DFT results

Q: What does DFT-r2SCAN give for CdCsAs [P6$_{3}$/mmc]?
A: The total magnetic moment per atom is 0.0 μB per atom.

Task: estimate the r2SCAN+U result for Mn$_{2}$CaF$_{6}$ [P$\bar{3}$m1].
Answer: largest site-resolved magnetic moment 4.36 μB, saturation magnetization 0.00 T and energy of the lowest non-ferromagnetic order relative to the ferromagnetic state -5 meV per magnetic atom

Task: estimate the r2SCAN+rVV10 result for HfF4 [I4/mmm].
Answer: total magnetic moment per atom 0.0 μB per atom

Q: What does DFT-r2SCAN give for HfNiS$_{2}$ [P3m1] (NSP calculation)?
A: The shear modulus μ is 59 GPa and the Young's modulus is 153 GPa.

Q: What does PBE0 give for calcite-type AlBO3 [R-3c]?
A: The total magnetic moment per atom is 0.0 μB per atom.

Task: estimate the r2SCAN+U result for BaFeO3 [R-3m] (remark: the magnetic order is undecided).
Answer: largest site-resolved magnetic moment 3.73 μB and saturation magnetization 0.00 T
Experimentally, BaFeO3 (cubic perovskite, Pm-3m) has a saturation moment per atom of 0.7 μB (powder, in a saturating field, magnetisation).

Task: estimate the r2SCAN+U result for Li3Mn2In3O8 [P3m1].
Answer: total magnetic moment per atom 0.0 μB per atom

Task: estimate the DFT-r2SCAN result for ScYSi$_{3}$ [Pmmn].
Answer: volumetric mass density 3.72 g/cm³, energy relative to the most stable decomposition products 83 meV/atom, cohesive energy per atom 5.08 eV atom⁻¹ and density of states at the Fermi level 0.50 per eV per atom

Q: What does DFT-r2SCAN give for KNaF2 [Pnma]?
A: The ΔE$_{f}$ is -2.9 eV atom⁻¹.

Task: estimate the DFT-r2SCAN result for V$_{5}$B$_{2}$Sb [I4/mcm].
Answer: atomic volume 12 A^3/atom

Task: estimate the DFT-r2SCAN result for Al3RhO6 [R3].
Answer: optical dielectric constant calculated with r2SCAN 4.17

Task: estimate the r2SCAN+U+rVV10 result for lithium nickel dioxide [C2/m].
Answer: calculated band gap E$_{g}$ 0.0 eV
When LiNiO2 (R-3m) is measured, the band gap is 0.4 eV (powder).

Task: estimate the DFT-r2SCAN result for CrS [Fm-3m].
Answer: volumetric mass density 4.33 g/cm³, energy relative to the most stable decomposition products 2 meV/atom, cohesive energy per atom 4.11 eV atom⁻¹ and density of states at the Fermi level 0.38 per eV per atom
In the lab, CrS (phase not stated) shows a density of 3.97 g/cm³ (powder) and a cohesive energy of 824 kJ/mol (heats of formation).

Task: estimate the DFT-r2SCAN result for TlKF$_{4}$ [P2/c].
Answer: volumetric mass density 5.74 g/cm³, energy relative to the most stable decomposition products 37 meV/atom and cohesive energy per atom 3.45 eV atom⁻¹
When TlKF4 (P31) is measured, the density is 5.65 g/cm³ (measured density).

Task: estimate the a learned potential, on a structure that the potential relaxed and DFT didn't result for CrCoPO$_{5}$ [C2/c].
Answer: MLIP-relaxed volume (no DFT relaxation) 10.66 A^3/atom, energy of formation ΔE$_{f}$ from a machine-learned interatomic potential at the geometry optimized with that potential rather than DFT -2.228 eV atom⁻¹ and energy relative to competing phases from a machine-learning potential, on a geometry optimized with the potential but not with DFT 3 meV/atom

Q: What does DFT-r2SCAN give for Pd$_{2}$EuSi$_{2}$ [I4/mmm]?
A: The shear modulus μ is 52 GPa and the Young's modulus is 135 GPa.

Q: What does DFT-r2SCAN give for Chevrel-phase Mo$_{6}$SnS$_{8}$?
A: The ΔE$_{f}$ is -0.8 eV atom⁻¹.

Q: What does r2SCAN+rVV10 give for CsMnPd3As2 [Pnma]?
A: The volumetric mass density is 7.23 g/cm³, the energy relative to the most stable decomposition products is 74 meV/atom, the cohesive energy per atom is 3.86 eV atom⁻¹ and the density of states at the Fermi level is 0.41 per eV per atom.

Task: estimate the DFT-r2SCAN result for Ga$_{3}$Er$_{5}$ [P6$_{3}$/mcm] (remark: 4f moments left out).
Answer: total magnetic moment per atom 0.1 μB per atom

Q: What does r2SCANh give for ReLi$_{5}$O$_{6}$ [C2/m]?
A: The ΔE$_{f}$ is -2.1 eV atom⁻¹.

Q: What does DFT-r2SCAN give for ReTl$_{3}$O$_{5}$ [P6$_{3}$mc]?
A: The atomic volume is 21 A^3/atom.

Task: estimate the DFT-r2SCAN result for NpBiFr$_{2}$O$_{6}$ [Fm$\bar{3}$m].
Answer: total magnetic moment per atom 0.0 μB per atom

Task: estimate the DFT-r2SCAN result for RuMnBaH$_{6}$ [Cc].
Answer: current spin polarization P (maximized over direction) 0.0 %, maximal altermagnetic spin-splitting energy 0.00 eV, average altermagnetic spin splitting 0.000 eV and stabilization energy of the best altermagnetic state over the best non-altermagnetic state -13.3 meV per magnetic atom

Q: What does r2SCAN+rVV10 give for Rb2CuVS4 [Fddd]?
A: The atomic volume is 26 A^3/atom.
As measured, Rb2CuVS4 (Fddd) has a volume of 26.55 Å³/atom (293 K, diffraction).